DFT results

hybrid DFT (HSE06) predicts that orthorhombic ScBiOS2 [Ima2] has a theoretical bandgap of 1.84 eV.
DFT (PBEsol) predicts that monoclinic In2BiSbSe4 [P2/m] ((001) plane strained biaxially by -1.6%) has a theoretical bandgap of 0.00 eV.
HSE06+D3 predicts that trigonal TiP2O6F2 [P-3m1] (under biaxial strain of +1.5% in the (0001) plane, other dimensions fixed) has a theoretical bandgap of 3.99 eV.
LC-ωPBE gives ScAlN2 [P-4m2] (-2% biaxial strain in the (001) plane) a theoretical bandgap of 8.59 eV.
HISS predicts that monoclinic Sc4TiVNi6 [C2/m] (pressure: 10 GPa) has a theoretical bandgap of 0.00 eV.
HISS gives SrAl2O4 [Fd-3m] a theoretical bandgap of 5.99 eV. As measured, SrAl2O4 (P21) has an optical gap of 6.5 eV (onset of fundamental absorption in VUV spectra).
r2SCANh gives rhombohedral Sb2Se2Te [R-3m] (-1% strain applied along the [0001] axis) a theoretical bandgap of 0.61 eV.
DD-RSH-CAM gives monoclinic SrYScTe4 [P2/m] ((001) plane strained biaxially by +1.6%) a theoretical bandgap of 1.62 eV.
HSE03 predicts that In3Sn2 [P-3m1] has a theoretical bandgap of 0.00 eV.
hybrid DFT (HSE06) predicts that AlIn3P4 [P-43m] (-2% uniaxial strain along [111]) has a theoretical bandgap of 2.01 eV. Experiment gives AlIn3P4 (alloy, P63mc) a band gap of 2.05 eV (nanostructure, 300 K, cathodoluminescence).
LDA (VWN) gives tetragonal SrCu2Te2 [I4/mmm] (+2.4% strain applied along the [100] axis) a theoretical bandgap of 0.30 eV.
DFT-LDA predicts that LaC2 [Fmmm] has a theoretical bandgap of 0.00 eV. In experiments on LaC2 (tI6 (CaC2 type), I4/mmm), the band gap is 0 eV (a metal, no gap).
r2SCAN+D3(BJ) gives monoclinic AsOF [P21] a theoretical bandgap of 4.56 eV.
DFT (r2SCAN) gives tetragonal YGaO2S [P4mm] a theoretical bandgap of 2.55 eV.
r2SCAN+SOC gives orthorhombic ordered Ga0.5Al0.5P0.5Sb0.5 [Pmm2] a theoretical bandgap of 0.45 eV.
DFT (r2SCAN) predicts that Ga3AlP3Sb [Amm2] has a theoretical bandgap of 0.47 eV.